Computed values

Formula; Space group; Case; Method; Result; measured
lanthanum aluminate (LaAlO3); No. 194; -; PBEsol; volume 13.4 Å³/atom; LaAlO3 (Pm-3m): volume 11.11 Å³/atom (diffraction)
ordered Sn0.5Si0.5O2; No. 187; on the lattice of GeSiO4; PBE; mean electron mass 0.64 m_e; -
CaIn2ZrO6; R32; on the lattice of PbIn2ZrO6; r2SCAN; "mean distance to the nearest neighbour 2.086 Å; mean distance from the Ca site to its 3 nearest neighbours 2.249 Å"; -
Sc2Ge2O5; P-3m1; -; rev-vdW-DF2; lowest optical phonon at the zone centre (negative if imaginary) -155.2 cm⁻¹; -
Pb7GeO8; No. 8; -; rev-vdW-DF2; energy of formation -1.21 eV/atom; -
TaWMo2P4; No. 38; +2% biaxial strain in the (001) plane; PET-OMat-S (machine-learned potential); volume 15.3 Å³/atom; -
TiSiN2O; No. 9; +1% uniaxial strain along [001], other dimensions held; LDA; calculated smallest direct gap 2.344 eV; -
InAlSe3; No. 161; -; PBE; "density 5.324 g/cm³; mean distance to the nearest neighbour 2.591 Å; lattice constant a 6.737 Å; lattice constant c 18.03 Å; mean distance from the Se site to its 4 nearest neighbours 2.696 Å"; -
TiNi4As2; P42/mnm; -1.5% uniaxial strain along [110]; PBEsol; volume 12.4 Å³/atom; -
Na5PF2; P4/mmm; at 12 GPa; PBE+D3(BJ); volume 14.7 Å³/atom; -
ordered Ba0.5Sr0.5ZrO3; No. 123; -; PET-MAD-S 1.6 (machine-learned potential); volume 14.5 Å³/atom; -
ilmenite cadmium metastannate; -; -0.5% biaxial strain in the (0001) plane; PBEsol; "lattice constant a 5.466 Å; lattice constant c 15.08 Å; density 7.129 g/cm³; mean distance to the nearest neighbour 2.090 Å; shortest distance from O to its first shell of neighbours 2.057 Å; longest distance from O to its first shell of neighbours 2.224 Å"; "unstrained CdSnO3 (ilmenite, R-3): a = 5.454, c = 14.968 Å; unstrained CdSnO3 (perovskite type, Pnma): density 7.615 g/cm³ (X-ray cell volume)"